First-principles data

HSE run on Br6S2Sn5 in No. 12 finished: computed smallest direct band-gap energy Eg,dir = 2.06 eV, computed Eg^SOC = 1.93 eV, computed lowest direct bandgap including spin-orbit interaction = 2.01 eV
HSE run on CsSe3YZn in No. 63 finished: computed smallest direct band-gap energy Eg,dir = 3.12 eV, computed Eg^SOC = 2.96 eV; vs expt.: band gap = 2.29 eV (orthorhombic, single crystal, (001) face), band gap = 2.29 eV ((001) face, optical)
HSE run on BrF4Fr in No. 71 finished: computed smallest direct band-gap energy Eg,dir = 5.15 eV, computed Eg^SOC = 5.11 eV, computed lowest direct bandgap including spin-orbit interaction = 5.11 eV
r²SCAN+rVV10 run on NpTe6Tl3Y2 in No. 12 finished: computed smallest direct band-gap energy Eg,dir = 1.23 eV, computed Eg^SOC = 0.72 eV
HSE run on Ca4O9Ta2 in No. 14 finished: computed smallest direct band-gap energy Eg,dir = 5.62 eV, computed Eg^SOC = 5.57 eV, computed lowest direct bandgap including spin-orbit interaction = 5.58 eV
HSE run on Ca4MgS5 in No. 71 finished: computed smallest direct band-gap energy Eg,dir = 3.78 eV, computed Eg^SOC = 3.51 eV
HSE run on La2WO6 in P212121 finished: computed smallest direct band-gap energy Eg,dir = 4.86 eV, computed Eg^SOC = 4.79 eV, computed lowest direct bandgap including spin-orbit interaction = 4.80 eV
HSE run on O6PbUZr in No. 163 finished: computed smallest direct band-gap energy Eg,dir = 3.07 eV, computed Eg^SOC = 2.89 eV, computed lowest direct bandgap including spin-orbit interaction = 2.89 eV
HSE run on Ba3O7U2 in No. 5 finished: computed smallest direct band-gap energy Eg,dir = 1.65 eV
HSE run on Ag5Ba2LaSe6 in No. 12 finished: computed smallest direct band-gap energy Eg,dir = 2.13 eV, computed Eg^SOC = 1.94 eV
HSE run on Ba2InTiSe5 in Cmc21 finished: computed smallest direct band-gap energy Eg,dir = 2.00 eV
GW (G0W0@r²SCAN) run on AsBi3Te6 in No. 160 finished: computed smallest direct band-gap energy Eg,dir = 0.67 eV, quasiparticle weight at the valence band maximum = 0.76, quasiparticle weight at the conduction band minimum = 0.77
HSE run on B4CO4 in No. 82 finished: computed smallest direct band-gap energy Eg,dir = 7.35 eV, computed Eg^SOC = 7.04 eV
HSE run on CsLiCoSe2 in I-4m2 finished: computed smallest direct band-gap energy Eg,dir = 3.12 eV
HSE run on Ag3NO3Se in No. 161 finished: computed smallest direct band-gap energy Eg,dir = 2.01 eV, computed Eg^SOC = 1.84 eV
HSE run on BaPdTe in No. 194 finished: computed smallest direct band-gap energy Eg,dir = 0.83 eV, computed Eg^SOC = 0.55 eV, computed lowest direct bandgap including spin-orbit interaction = 0.74 eV
HSE run on AgMnIO6 in P312 finished: computed smallest direct band-gap energy Eg,dir = 2.09 eV, computed Eg^SOC = 1.91 eV
HSE run on AuCuS3Se in No. 11 finished: computed smallest direct band-gap energy Eg,dir = 1.65 eV, computed Eg^SOC = 1.03 eV, computed lowest direct bandgap including spin-orbit interaction = 1.70 eV
r²SCAN run on Np2O9P2 in No. 64 finished: computed smallest direct band-gap energy Eg,dir = 1.27 eV, computed Eg^SOC = 1.13 eV
r²SCAN run on AcB2O6Sc in No. 148 finished: computed smallest direct band-gap energy Eg,dir = 5.51 eV, computed Eg^SOC = 5.44 eV
HSE run on GeKRbS2Se in No. 12 finished: computed smallest direct band-gap energy Eg,dir = 3.10 eV, computed Eg^SOC = 2.85 eV
GW (G0W0@r²SCAN) run on MgS in R3m finished: computed smallest direct band-gap energy Eg,dir = 5.57 eV, quasiparticle weight at the valence band maximum = 0.79, quasiparticle weight at the conduction band minimum = 0.83
r²SCAN+rVV10 run on Cu3FrSSe in No. 156 finished: computed smallest direct band-gap energy Eg,dir = 1.70 eV, computed Eg^SOC = 1.61 eV, computed lowest direct bandgap including spin-orbit interaction = 1.66 eV
HSE run on ZrTeS in R3m finished: computed smallest direct band-gap energy Eg,dir = 0.84 eV, computed Eg^SOC = 0.00 eV